DFT results

- rhombohedral Sb8Te3 (space group R-3m): r²SCAN+D4 elastic shear modulus 22 GPa, Young's modulus 55 GPa
- monoclinic Al5Ga3Ge6SiAs9 (space group Cm): DFT-r2SCAN elastic shear modulus 33 GPa, Young's modulus 85 GPa
- rhombohedral Ga2InO4F (space group R-3m): r²SCAN+rVV10 elastic shear modulus 74 GPa, Young's modulus 197 GPa
- orthorhombic Pd2YSi (space group Pnma): DFT-r2SCAN elastic shear modulus 52 GPa, Young's modulus 138 GPa
- cubic InPtSc2 (space group Fm-3m): DFT-r2SCAN elastic shear modulus 31 GPa, Young's modulus 85 GPa
- KBaCu3O6 (space group Cmcm): r²SCAN+U elastic shear modulus 22 GPa, Young's modulus 59 GPa
- MnIn16Ga18SiAs36 (space group Pm): r²SCAN+rVV10 elastic shear modulus 36 GPa, Young's modulus 91 GPa
- Ba3Cu2Ge2 (space group Immm): r²SCAN+rVV10 elastic shear modulus 17 GPa, Young's modulus 44 GPa
- triclinic Ir4Cu4Ba7SbO24 (space group P1): r²SCAN+U elastic shear modulus 52 GPa, Young's modulus 135 GPa
- cubic Pt3IrTi4Ge4 (space group P-43m): DFT-r2SCAN elastic shear modulus 54 GPa, Young's modulus 147 GPa
- orthorhombic Ti9N10 (space group Cmmm): DFT-r2SCAN elastic shear modulus 189 GPa, Young's modulus 461 GPa
- tetragonal Mo8Si15Sb (space group P4mm): DFT-r2SCAN elastic shear modulus 178 GPa, Young's modulus 417 GPa
- Ni2Cu49Ge6 (space group C2/m): DFT-r2SCAN elastic shear modulus 49 GPa, Young's modulus 134 GPa
- orthorhombic PtRh3CsGe3 (space group Cmmm): DFT-r2SCAN elastic shear modulus 33 GPa, Young's modulus 83 GPa
- monoclinic HfY5N6 (space group C2/m): DFT-r2SCAN elastic shear modulus 140 GPa, Young's modulus 335 GPa
- tetragonal Pt20OsNi15Co4 (space group I4/m): DFT-PBEsol elastic shear modulus 111 GPa, Young's modulus 291 GPa
- orthorhombic CdPd7Mg2B2 (space group Cmmm): DFT-r2SCAN elastic shear modulus 37 GPa, Young's modulus 102 GPa
- MoGeSi (space group Cmcm): DFT-r2SCAN elastic shear modulus 171 GPa, Young's modulus 398 GPa
- monoclinic NbAgO3 (space group C2/m): DFT-r2SCAN elastic shear modulus 22 GPa, Young's modulus 59 GPa
- cubic VCu3Se4 (space group P-43m): DFT-r2SCAN elastic shear modulus 24 GPa, Young's modulus 59 GPa
- monoclinic HgBa2TeO6 (space group C2/m): DFT-r2SCAN elastic shear modulus 29 GPa, Young's modulus 78 GPa
- monoclinic Nd2La4O9 (space group C2/m): DFT-r2SCAN elastic shear modulus 45 GPa, Young's modulus 119 GPa
- InBS3 (space group R-3c): r²SCAN+rVV10 elastic shear modulus 32 GPa, Young's modulus 84 GPa
- orthorhombic FeTiSi2 (space group Pbam): DFT-r2SCAN elastic shear modulus 118 GPa, Young's modulus 286 GPa
- CaH2 (space group Fm-3m): DFT-r2SCAN elastic shear modulus 34 GPa, Young's modulus 82 GPa
- rhombohedral SrTlO2 (space group R-3m): DFT-r2SCAN elastic shear modulus 32 GPa, Young's modulus 87 GPa
- tetragonal Be3MgTe4 (space group P-4m2): r²SCAN+rVV10 elastic shear modulus 28 GPa, Young's modulus 73 GPa
- tetragonal Al6CsO2N5 (space group I-42m): r²SCAN+rVV10 elastic shear modulus 46 GPa, Young's modulus 107 GPa
- trigonal Al12Ir2Ni9CoLa12 (space group P31m): r²SCAN+rVV10 elastic shear modulus 35 GPa, Young's modulus 93 GPa
- β-MoSi2 (space group P6222): r²SCAN+rVV10 elastic shear modulus 167 GPa, Young's modulus 403 GPa; vs measured: MoSi2 (tetragonal, I4/mmm): shear modulus 166.5 GPa (sample density 6.041 g/cm3, about 97% dense), Young's modulus 414 GPa
- tetragonal TiMnLi2O4 (space group P4122): r²SCAN+U elastic shear modulus 37.6 GPa, Young's modulus 101 GPa
- Lu4Ni3Si3I (space group P-6m2): DFT-r2SCAN elastic shear modulus 39 GPa, Young's modulus 101 GPa